First-principles data

Task: estimate the WC result for B2 MnPd (space group Pm-3m) (remark: not the ground state).
Answer: electronic DOS in a window of about ±0.2 eV centered on the Fermi energy 0.568 states/eV per atom, spin polarization P close to the Fermi level -51.90 % and largest atomic spin magnetic moment 3.962 μ_B
As measured, MnPd (P4/mmm) has an ordered moment of 4.4 μB (for Mn, neutron diffraction).

Task: estimate the revPBE result for InN3ScY (space group Cmcm, no. 63) (remark: doubtful: it includes the strain energy of another functional's geometry).
Answer: energy relative to the I4mm ordering -4.764 meV atom⁻¹

Task: estimate the SevenNet-l3i5 (machine-learned potential) result for 4H-SZn (remark: without LO-TO splitting).
Answer: ω_max(Γ) 311 cm^-1
Experiment gives SZn (F-43m) a highest zone-centre phonon of 277 cm⁻¹ (Raman scattering at room temperature).

Task: estimate the DFT (LDA) result for Ba2CaPb3O9 (space group P-3m1).
Answer: electronic DOS in a window of about ±0.4 eV centered on the Fermi energy 0.412 states/eV per atom

Q: What does DFT-PBE give for CoFe (space group R-3m, no. 166) (pressurized to 7.5 GPa)?
A: The net magnetization is 2.00 μB/atom.
As measured, CoFe (ordered CsCl type, Pm-3m) at ambient pressure has a saturation moment per atom of 2.5 μB (298 K, atomically ordered, approximate value).

Task: estimate the GFN1-xTB (tight binding) result for Ni3PtSi4 (space group Pm, no. 6) (biaxial ε_∥ = -0.5%, (001) plane) (remark: doubtful: it relaxed to a cell whose proportions differ from the given one's by over 8%).
Answer: cell volume per atom 14.5 Å3/atom

Q: What does DFT-PBEsol give for cubic CTa?
A: The formation energy from the elements is -0.67 eV per atom.
As measured, it has a formation enthalpy of -34.2 kcal/mol (NaCl type, 298 K).

Q: What does DFT-PBEsol give for Ca2O3Zn (space group Immm, no. 71)?
A: The calculated electronic band gap is 2.68 eV.

Q: What does MACE-MPA-0 (machine-learned potential) give for Ta2AsP (space group Imm2)?
A: The formation energy from the elements is -0.68 eV per atom.

Task: estimate the WC result for Ba3Nb2O9Sr (space group P6_3/mmc, no. 194) (pressurized to 2 GPa).
Answer: harmonic average of the effective mass of holes over crystal directions 2.215 m_0

Q: What does PBEsol+D3 give for As2CaCd2 (space group P-3m1, no. 164) (-1.5% (0001) biaxial strain, out-of-plane dimension fixed)?
A: The harmonic average of the effective mass of holes over crystal directions is 0.102 m_0, the energy difference ΔE with respect to the unstrained lattice is 5.243 meV atom⁻¹ and the mean in-plane stress σ_∥ (positive = tensile) is -2.576 GPa.

Task: estimate the DFT-PBEsol result for MoWCo4 (space group F-43m).
Answer: calculated electronic band gap 0.00 eV

Q: What does DFT-PBE give for Ni6GeSi (space group P4/mmm) (+2% uniaxial strain along [001], other dimensions held)?
A: The calculated electronic band gap is 0.00 eV.

Q: What does Tersoff (force field) give for GeSi7 (space group Pmm2, no. 25) (pressurized to 1 GPa)?
A: The cell volume per atom is 20.1 Å3/atom.

Task: estimate the DFT-PBEsol result for B2C2CuLi (space group Imm2, no. 44) (-0.8% [001] uniaxial strain).
Answer: cell volume per atom 8.0 Å3/atom

Task: estimate the RPBE result for AlGa2N4Y (space group Pm, no. 6).
Answer: calculated lowest direct bandgap 2.338 eV

Task: estimate the WC result for B2 CoAl (space group Pm-3m).
Answer: electronic DOS in a window of about ±0.2 eV centered on the Fermi energy 0.402 states/eV per atom

Q: What does DFT (r2SCAN) give for K2O6WZr (space group P4/mmm, no. 123) (pressurized to 12 GPa)?
A: The cell volume per atom is 12.5 Å3/atom.

Task: estimate the optB88-vdW result for 2H-Te2W.
Answer: cell volume per atom 27.3 Å3/atom

Task: estimate the PBE+D3(BJ) result for Hf3S6Se2Zr (space group Cm, no. 8) (+2.4% (100) biaxial strain, out-of-plane dimension fixed).
Answer: mean nearest-neighbor separation 2.578 Å, shortest Hf–neighbor distance in the first coordination shell 2.552 Å and longest center-to-vertex distance in the Hf coordination polyhedron 2.677 Å

Task: estimate the DFT (LDA) result for D022 TaAl3 (space group I4/mmm).
Answer: cell volume per atom 15.1 Å3/atom
In the lab, it shows a volume of 15.75 Å³/atom (293 K, diffraction).

Task: estimate the DFT (r2SCAN) result for FeNi3B4 (space group Cm) (remark: doubtful: it includes the strain energy of another functional's geometry).
Answer: formation energy from the elements -0.24 eV per atom

Q: What does HSE06@PBE give for Ge3SiO8 (space group Cmmm) (+1.5% biaxial strain in the (001) plane, other dimensions held)?
A: The calculated electronic band gap is 3.94 eV.

Task: estimate the vdW-DF2 result for VOCl (space group Pmmn) (-1.6% biaxial strain in the (001) plane).
Answer: electronic DOS in a window of about ±0.2 eV centered on the Fermi energy 0.656 states/eV per atom, spin polarization P close to the Fermi level 100 %, largest atomic spin magnetic moment 1.953 μ_B, energy difference ΔE with respect to the unstrained lattice 4.843 meV atom⁻¹ and mean in-plane stress σ_∥ (positive = tensile) -2.873 GPa
Experiment gives unstrained VOCl (Pmmn) an ordered moment of 1.3 μB (for V, 2 K, neutron powder diffraction).